With optB88-vdW, we obtain for the (1 0 0) AuSnBi₂ surface [Pmmn] (thickness t = 3.9 Å) (remark: doubtful) a DOS within ~0.2 eV of EF of 0.518 states/eV per atom. Experimentally, SrTiO3 (cubic perovskite, Pm-3m) has an ionisation energy of 7.5 eV ((001) face, photoelectron spectroscopy). Calculations on the (10-11) facet of SrTiO₃ (strontium titanium oxide) [R-3] (thickness t = 8.9 Å) with HSE06 yield an ionization potential of 5.49 eV. Calculations on Ru at the W position in WRh₃ [P6₃/mmc] (1 out of 6) with PET-OMat-S (machine-learned potential) yield a substitution energy of 1.66 eV. Calculations on the neutral Al self-interstitial in ZrTa₃Al₂C₂ [P3m1] (pure-element reservoirs, 32-atom supercell) with LDA (remark: doubtful: it includes the strain energy of another functional's geometry) yield a formation energy of 0.84 eV. With AM05, we obtain for neutral interstitial Cu in Ba₃Hf₂MnO₉ [P-3m1] (pure-element reservoirs, 30-atom supercell) (remark: doubtful: it includes the strain energy of another functional's geometry) a formation energy of 4.71 eV. Calculations on K₂AgCuF₆ [I4/mmm] with HSE06 yield a DOS within ~0.4 eV of EF of 0.236 states/eV per atom. Calculations on Cd at the Ni position in O1-nickel dioxide [P-3m1] (16.7% Cd doping) with LDA (VWN) yield a net spin magnetic moment per cell of 2 μB and a max. atomic spin moment ms of 0.226 μB. With PET-OMat-S (machine-learned potential), we obtain for BaCu₂Sb₂Se₆ [P-1] a lowest optical-branch frequency at the BZ center (negative for an imaginary mode) of 29.31 cm^-1. With r2SCAN, we obtain for Ni13Au3 [Amm2] (remark: doubtful: the average over energy may be far from the value at the Fermi level itself, and can even change the other way) a degree of spin polarisation around EF of -74.09 %. Calculations on Ni at the Mg position in monoclinic magnesium tungsten oxide (1 out of 8) with r2SCAN yield a net spin magnetic moment per cell of 2 μB and a max. atomic spin moment ms of 1.681 μB. With r2SCAN+SOC, we obtain for the (100) surface of CaMgIn [Pnma] (7.7 Å film) a surface energy per unit area of 0.81 J m⁻². Calculations on a neutral vacant As site in TiRh₅As [P4/mmm] (pure-element reservoirs, 28-atom supercell) with PET-OMAD-S (machine-learned potential) yield a formation energy of 3.68 eV. Calculations on the (0001) Ta₃Mo₄ surface [R-3m] (thickness t = 6.5 Å) with HSE06 yield a calculated band gap Eg of 0.00 eV. With HSE06, we obtain for Fe₄ZnGa [C2/m] (remark: doubtful: it includes the strain energy of another functional's geometry) a formation enthalpy of -0.02 eV/atom. Calculations on the (1 1 0) Ge₂C surface [I4₁/amd] (thickness t = 3.7 Å) with rMS-RPBEl (remark: doubtful: it includes the strain energy of another functional's geometry) yield a surface energy per unit area of 1.34 J m⁻². With HISS, we obtain for a neutral W vacancy in CoNiW2P4 [P-3m1] (32-atom cell) a DOS within ~0.4 eV of EF of 0.192 states/eV per atom. Calculations on the (1 1 0) HgGeSe surface [Pmn2₁] (thickness t = 9.9 Å) with PBEsol yield a mean nearest-neighbour (NN) spacing of 2.640 angstrom, a film thickness (nucleus to nucleus) of 7.928 angstrom and a minimum distance between any two atoms of 2.450 angstrom. With PBEsol, we obtain for MgCdHg₃O₅ [Cm] a formation enthalpy of -0.88 eV/atom. Calculations on the (1 0 1) facet of CuAlSe₂ (copper aluminium diselenide) [P4₂/m] (thickness t = 8.3 Å) with PET-MAD-S 1.6 (machine-learned potential) yield a surface energy per unit area of 0.38 J m⁻². Calculations on IrRhSn [Pnma] with LDA yield a DOS within ~0.4 eV of EF of 0.672 states/eV per atom. Calculations on the (11-20) CoCuSn₂ surface [P-6m2] (thickness t = 10.0 Å) with PBEsol yield a work function φ of 4.60 eV. Calculations on Y₄N₃ [I4/mmm] with HSE06 yield a DOS within ~0.2 eV of EF of 0.251 states/eV per atom. With r2SCAN, we obtain for the (1 1 0) CoNiCu surface [P4mm] (thickness t = 5.2 Å) a DOS within ~0.2 eV of EF of 0.889 states/eV per atom, a degree of spin polarisation around EF of -75.41 % and a max. atomic spin moment ms of 2.095 μB. With r2SCAN, we obtain for the (1 0 0) LiBaBi surface [P4/nmm] (thickness t = 12.4 Å) an electron affinity of 1.86 eV.